Computed values

Formula; Symmetry; Case; Functional; Cell volume per atom [A^3/atom]; experimental value
tetragonal ordered ZnIn0.5Ga0.5; P4/mmm; -; SevenNet-l3i5 (machine-learned potential); 19.4; -
Sr2SnAgN; P4/mmm; -; DFT-r2SCAN; 24.8; -
rhombohedral ordered Sc0.5Ga0.5N; R-3m; under uniaxial strain of +1.6% in the [11-20] direction; SCAN+rVV10; 10.4; -
Sr2MgO2ClBr; I4mm; -; DFT-PBEsol; 18.6; -
Y2HfNbSi2; P-4m2; -; DFT-PBEsol; 21.0; -
trigonal Hg3Mg2Te8Zn3; P3m1; -; DFT-PBEsol; 31.7; -
orthorhombic AlAsGaSb; Pmm2; (001) biaxial strain, ε = -0.5%; PET-OMAD-S (machine-learned potential); 25.6; -
wurtzite zinc sulfide; -; at a pressure of 2 GPa; DFT-PBEsol; 18.8; ZnS (P63mc) at ambient pressure: volume 19.81 Å³/atom (diffraction)
Ca2ZnCd3Ga2Al2; C2; -; SevenNet-0 (machine-learned potential); 22.1; -
triclinic BiBr4S4Sb3; P1; -; HSE06+D3(BJ); 25.7; -
tetragonal KRbTe; P4/nmm; -; DFT-PBEsol; 42.9; -
hexagonal titanium monosulfide; P-62m; -; HISS; 16.4; TiS (R-3m): volume 14.86 Å³/atom (diffraction)